First-principles data

monoclinic gadolinium oxide / DFT (r2SCAN) / calculated energy gap: 4.07 eV [lab value: optical gap = 5.1 eV (roughly, at an unstated temperature, by electron energy-loss spectroscopy, on a thinned polycrystal)]
Bi<sub>4</sub>As<sub>3</sub>S [Pm, monoclinic] / DFT (PBEsol) / ΔE<sub>f</sub>: -0.06 eV/atom
Ba<sub>5</sub>Al<sub>6</sub>O<sub>14</sub> [Cmc2<sub>1</sub>, orthorhombic] / hybrid DFT (HSE06) / magnetization M: 0.00 μB per atom
ErHPo [P-6m2, hexagonal] / hybrid DFT (HSE06) (remark: 4f levels left out) / calculated energy gap: 1.98 eV
Ba<sub>2</sub>ZrS<sub>4</sub> [I4/mmm, tetragonal] / an optimally tuned hybrid with spin-orbit coupling / calculated energy gap: 1.75 eV
BiSc<sub>2</sub>O<sub>2</sub>(101) surface [I4/mmm, tetragonal] / r2SCAN+rVV10 / vacuum work function: 4.11 eV
ZrSnO<sub>4</sub> [Cmmm, orthorhombic] / DFT (r2SCAN) / crystal density: 6.05 g/cm³ / E<sub>hull</sub> (compound itself excluded from the hull): 41 meV atom⁻¹ / cohesive energy of the solid: 6.12 eV/atom
NdBi<sub>3</sub>O<sub>6</sub> [R3, rhombohedral] / r2SCANh (remark: without LO-TO splitting) / ω<sub>max</sub>(Γ): 567 cm-1
Ca<sub>2</sub>ZrO<sub>4</sub> [P4<sub>1</sub>22, tetragonal] / r2SCANh / calculated minimum vertical gap between the valence and conduction bands: 5.60 eV / calculated band-gap energy (incl. SOC): 5.60 eV / crystal density: 3.78 g/cm³ / E<sub>hull</sub> (compound itself excluded from the hull): 36 meV atom⁻¹
CaBeO<sub>2</sub> [P2<sub>1</sub>2<sub>1</sub>2<sub>1</sub>, orthorhombic], temperature: 300 / Boltzmann equation in the hybrid HSE06 / directionally averaged HSE06 κ<sub>L</sub> at 300 K: 4.8 W/m·K / HSE06-BTE phonon thermal conductivity at 300 K, minimised over all directions: 4.53 W/m·K / ratio of maximum to minimum directional lattice thermal conductivity at 300 K from the Boltzmann transport equation with HSE06: 1.14 / mean frequency-normalised phonon linewidth at 300 K from HSE06 Boltzmann transport: 2.60 % / coherence fraction κ<sub>C</sub>/κ<sub>L</sub> at 300 K (HSE06, BTE): 14.00 %
SiO<sub>2</sub> (silica) [P2<sub>1</sub>2<sub>1</sub>2<sub>1</sub>, orthorhombic] / DFT (r2SCAN) / ΔE<sub>f</sub>: -3.01 eV/atom [lab value: SiO2 (phase not stated): formation enthalpy = -910.9 kJ/mol (298.15 K, solid)]
Sc<sub>2</sub>SnSe [R-3m, rhombohedral] / DFT (r2SCAN) / B<sub>0</sub>: 70 GPa
MgP2 [Pna21], (100) surface / DFT (r2SCAN) / ionization potential (IP): 4.63 eV
Zr3ON [R-3] / r2SCAN+rVV10 / cell volume per atom: 14.3 A^3/atom
Cu3SiTe4 [I-42m], (211) surface / DFT (r2SCAN) / specific surface energy: 0.43 J m-2
AlTa<sub>2</sub>O<sub>6</sub> [P4<sub>2</sub>/mnm, tetragonal] / r2SCAN0 / maximum local magnetic moment: 0.19 Bohr magnetons / magnetization: 0.00 T / energy by which FM order is favored over the best competing order: -6 meV per magnetic atom
CuCo<sub>2</sub>SiO<sub>5</sub> [C2/m, monoclinic] / r2SCAN+U, with HSE06's ε∞ / static birefringence Δn(0): 0.565
Hf3AlN [Cmcm], (011) surface / DFT (r2SCAN) / vacuum work function: 3.76 eV
CaLaSi<sub>4</sub> [I-4m2, tetragonal] / DFT (r2SCAN) / crystal density: 3.77 g/cm³ / E<sub>hull</sub> (compound itself excluded from the hull): -1 meV atom⁻¹ / cohesive energy of the solid: 4.68 eV/atom / density of states at the Fermi energy: 0.31 per eV per atom
fluorite-type uranium dinitride / DFT (r2SCAN) / crystal density: 12.12 g/cm³ / E<sub>hull</sub> (compound itself excluded from the hull): -37 meV atom⁻¹ / cohesive energy of the solid: 6.57 eV/atom [lab value: density = 11.73 g/cm³ (face-centred cubic)]
Sr<sub>2</sub>Si<sub>5</sub>N<sub>8</sub>(100) surface [Pmn2<sub>1</sub>, orthorhombic] / DFT (r2SCAN) / ionization potential (IP): 5.41 eV
Sc<sub>3</sub>RuSi<sub>3</sub> [Pnma, orthorhombic] / DFT (r2SCAN) / B<sub>0</sub>: 127 GPa
Mg3Rh4Cd [R-3m], (01-15) surface / DFT (r2SCAN) / specific surface energy: 1.76 J m-2
Zr<sub>6</sub>N<sub>5</sub>(131) surface [C2/m, monoclinic] / DFT (r2SCAN) / specific surface energy: 1.56 J m-2